Simulation summary

1. ScTeS (space group Cmcm), I substituting for Te, 1 in 12: r2SCAN lattice constant a 3.986 Å, lattice parameter b 14.71 Å, c-axis length 5.269 Å, mean dopant–neighbour distance over the 4 closest atoms 3.038 Å, volume change per atom 1.123 %
2. RhTi₃ (space group No. 63), Zr_{Ti} (site 1 of 2), 1 out of 24: r2SCAN lattice constant a 6.421 Å, lattice parameter b 8.920 Å, c-axis length 4.409 Å, mean dopant–neighbour distance over the 14 closest atoms 2.944 Å, volume change per atom 1.116 %
3. AgNbPd₁₄ (space group No. 123): r2SCAN lattice constant a 5.610 Å, c-axis length 7.709 Å
4. HfMgO₆V₂ (space group No. 146), Ta_{Hf}, 1 out of 4: r2SCAN lattice constant a 5.152 Å, c-axis length 13.96 Å, mean dopant–neighbour distance over the 6 closest atoms 2.008 Å, volume change per atom 0.002 %
5. Ti3NbRu3Co (space group Amm2): r2SCAN lattice constant a 3.078 Å, lattice parameter b 8.700 Å, c-axis length 8.693 Å
6. VMo2O8 (space group P-3m1): r2SCAN+rVV10 lattice constant a 5.581 Å, c-axis length 5.867 Å, density ρ 3.890 g cm⁻³, average nearest-neighbour interatomic distance 1.770 Å, average bond length from Mo to its 4 closest atoms 1.769 Å
7. Hf3NbS8 (space group P-3m1), As substituting for S (site 3 of 4), 1 in 24: r2SCAN+D3(BJ) lattice constant a 3.567 Å, c-axis length 23.46 Å, mean dopant–neighbour distance over the 3 closest atoms 2.649 Å, volume change per atom -0.219 %
8. Ba₄HfO₆ (space group No. 167): r2SCAN lattice constant a 10.39 Å, c-axis length 12.91 Å
9. Nb₈Sc (space group No. 139): r2SCAN lattice constant a 10.04 Å, c-axis length 3.319 Å, density ρ 7.822 g cm⁻³, average nearest-neighbour interatomic distance 2.789 Å, average bond length from Nb to its 8 closest atoms 2.879 Å
10. RuIr (space group I41/amd), Au substituting for Ir, 1 in 16: r2SCAN lattice constant a 3.826 Å, c-axis length 7.654 Å, mean dopant–neighbour distance over the 12 closest atoms 2.746 Å, volume change per atom 0.616 %
11. Hf₄S₄SeTe₃ (space group No. 156), Y_{Hf} (next to 3 S and 3 Se), 1 out of 12: r2SCAN+D3(BJ) lattice constant a 3.777 Å, c-axis length 24.89 Å, mean dopant–neighbour distance over the 6 closest atoms 2.760 Å, volume change per atom 0.027 %
12. wolframite InTaO4 (space group P2/c), Re substituting for Ta, 1 in 4: r2SCAN lattice constant a 4.834 Å, lattice parameter b 5.772 Å, c-axis length 5.193 Å, mean dopant–neighbour distance over the 6 closest atoms 1.974 Å, volume change per atom -0.183 %
13. Co₄MgZr (space group No. 216): r2SCAN lattice constant a 6.870 Å
14. Ge₆SSeTe₄ (space group No. 6), Cu_{Ge} (next to 1 S and 5 Te), 1 out of 24: PBEsol lattice constant a 7.311 Å, lattice parameter b 4.040 Å, c-axis length 9.914 Å, mean dopant–neighbour distance over the 6 closest atoms 2.856 Å, volume change per atom -1.549 %
15. AlAsGa₂N₂ (space group No. 44), Mg_{Al}, 1 out of 5: r2SCAN lattice constant a 3.481 Å, lattice parameter b 3.362 Å, c-axis length 14.77 Å, mean dopant–neighbour distance over the 2 closest atoms 2.089 Å, volume change per atom 0.407 %
16. Pt₃Se₁₀SnZr (space group No. 156): r2SCAN+D3(BJ) lattice constant a 3.755 Å, c-axis length 28.02 Å
17. Ag₃KTe₂ (space group No. 12): r2SCAN lattice constant a 17.47 Å, lattice parameter b 4.578 Å, c-axis length 9.186 Å, density ρ 6.109 g cm⁻³, average nearest-neighbour interatomic distance 2.917 Å, interaxial angle β in the conventional cell 113.9 °; vs lab value: a = 17.43, b = 4.587, c = 9.044 Å (published crystal structure, on the paper's own axes)
18. In3AlAs4 (space group Amm2), Ga substituting for In (site 1 of 2), 1 in 12: r2SCAN lattice constant a 4.224 Å, lattice parameter b 8.446 Å, c-axis length 11.93 Å, mean dopant–neighbour distance over the 4 closest atoms 2.486 Å, volume change per atom -1.360 %
19. GaPtSc (space group No. 157): r2SCAN lattice constant a 7.197 Å, c-axis length 3.464 Å
20. AlCoCuRu (space group No. 216), Ni_{Ru}, 1 out of 8: PBEsol lattice constant a 5.766 Å, mean dopant–neighbour distance over the 8 closest atoms 2.432 Å, volume change per atom -0.942 %
21. kotulskite (PdTe) (space group P63/mmc), I substituting for Te, 1 in 16: r2SCAN lattice constant a 4.187 Å, c-axis length 5.768 Å, mean dopant–neighbour distance over the 6 closest atoms 2.934 Å, volume change per atom 0.767 %
22. MnPd14Ag (space group P4/mmm): r2SCAN lattice constant a 5.535 Å, c-axis length 7.861 Å
23. Cl₄CuIn (space group No. 82), Al_{In}, 12.5% Al substitution: r2SCAN lattice constant a 5.434 Å, c-axis length 10.73 Å, mean dopant–neighbour distance over the 4 closest atoms 2.156 Å, volume change per atom -0.849 %
24. Bi₂La₂O₂TiZn (space group No. 115): r2SCAN lattice constant a 4.219 Å, c-axis length 10.06 Å, density ρ 7.800 g cm⁻³, average nearest-neighbour interatomic distance 2.611 Å, average bond length from Bi to its 4 closest atoms 2.818 Å
25. Ag₆SbSn (space group No. 123): r2SCAN lattice constant a 4.240 Å, c-axis length 8.507 Å
26. HfN₆Ti₅ (space group No. 123), S_{N} (site 3 of 4), 1 out of 24: r2SCAN lattice constant a 3.061 Å, c-axis length 13.00 Å, mean dopant–neighbour distance over the 6 closest atoms 2.345 Å, volume change per atom 2.334 %
27. B1 scandium monosulfide, Te_{S}, 1 out of 16: r2SCAN lattice constant a 5.259 Å, mean dopant–neighbour distance over the 6 closest atoms 2.824 Å, volume change per atom 2.857 %
28. B8 magnesium telluride: HSE06 lattice constant a 4.199 Å, c-axis length 6.835 Å
29. B₂Ga₃P₃Sb₂ (space group No. 160): r2SCAN lattice constant a 3.793 Å, c-axis length 47.16 Å, density ρ 4.809 g cm⁻³, average nearest-neighbour interatomic distance 2.255 Å, minimum atomic pair distance r_min 1.969 Å
30. Nb₄RhTi₄ (space group No. 139): r2SCAN lattice constant a 9.730 Å, c-axis length 3.204 Å
31. O₇Si₂TiY (space group No. 5): r2SCAN lattice constant a 6.643 Å, lattice parameter b 8.586 Å, c-axis length 4.643 Å, interaxial angle β in the conventional cell 100.5 °
32. O₂RbYb (space group No. 166), S_{O}, 1 out of 14: r2SCAN lattice constant a 3.469 Å, c-axis length 19.77 Å, mean dopant–neighbour distance over the 3 closest atoms 2.657 Å, volume change per atom 4.362 %